Mg₃₀AlTiO₃₂ (space group P4/mmm, #123) / r²SCAN+U / average volume per atom: 9.3 Å^3/atom
PbUZrO₆ (space group P-31c, #163) / r2SCAN / average volume per atom: 15.9 Å^3/atom
Na₅USe₅ (space group C2/m, #12) / r²SCAN+rVV10 / average volume per atom: 27.2 Å^3/atom
Pd₄SnSb₃ (space group Imm2, #44) / r2SCAN / average volume per atom: 20.4 Å^3/atom
AuGaBi₃ (space group Ima2, #46) / r²SCAN+rVV10 / average volume per atom: 27.9 Å^3/atom
Sc₂TaAl₉ (space group P4/mmm, #123) / r2SCAN / average volume per atom: 16.6 Å^3/atom
C8H6N2O2 (space group P-1) / r²SCAN+rVV10 / average volume per atom: 9.6 Å^3/atom; vs measured: volume = 10.51 Å³/atom (293 K, diffraction)
WBr₃Cl (space group P-1, #2) / r²SCAN+U+rVV10 / average volume per atom: 28.2 Å^3/atom
Sr3Ag3Zn (space group C2/m) / r2SCAN / average volume per atom: 28.8 Å^3/atom
Zn₄Al₃ (space group P-1, #2) / r2SCAN / average volume per atom: 15.2 Å^3/atom
AgMo3O4(PO4)3 (space group P-1) / r²SCAN+U / average volume per atom: 13.2 Å^3/atom; vs measured: volume = 13.05 Å³/atom (diffraction)
TiBe (space group Pm-3m, #221) / r2SCAN / average volume per atom: 12.6 Å^3/atom
Fe4GeO8 (space group C2/m) / r²SCAN+U / average volume per atom: 11.4 Å^3/atom
Sc₂Mn₄Co₃C₃ (space group C2/c, #15) / r2SCAN / average volume per atom: 11.5 Å^3/atom
Y₂MgIn (space group Fm-3m, #225) / r2SCAN / average volume per atom: 26.6 Å^3/atom
K₃Sm₂ErO₆ (space group C2/m, #12) / r2SCAN / average volume per atom: 16.6 Å^3/atom
Nb32N3 (space group P2/m) / r2SCAN / average volume per atom: 17.0 Å^3/atom
MgZrMo₃O₁₂ (space group Pna2₁, #33) / r2SCAN / average volume per atom: 17.9 Å^3/atom; vs measured: volume = 17.60 Å³/atom (298 K, diffraction)
NiAsP (space group P2₁/c, #14) / r2SCAN / average volume per atom: 15.0 Å^3/atom
TiW₂Ir₉ (space group P4/mmm, #123) / r2SCAN / average volume per atom: 14.4 Å^3/atom
Sn₃PS₄F₃ (space group R3, #146) / r2SCAN / average volume per atom: 25.9 Å^3/atom
FeCoPd2 (space group P4/mmm) / r2SCAN / average volume per atom: 13.4 Å^3/atom
Sc₅Mg₂Ni₂Au (space group P4/mbm, #127) / r2SCAN / average volume per atom: 20.1 Å^3/atom
Fr₂AgSbBr₆ (space group Fm-3m, #225) / r²SCAN+rVV10 / average volume per atom: 34.8 Å^3/atom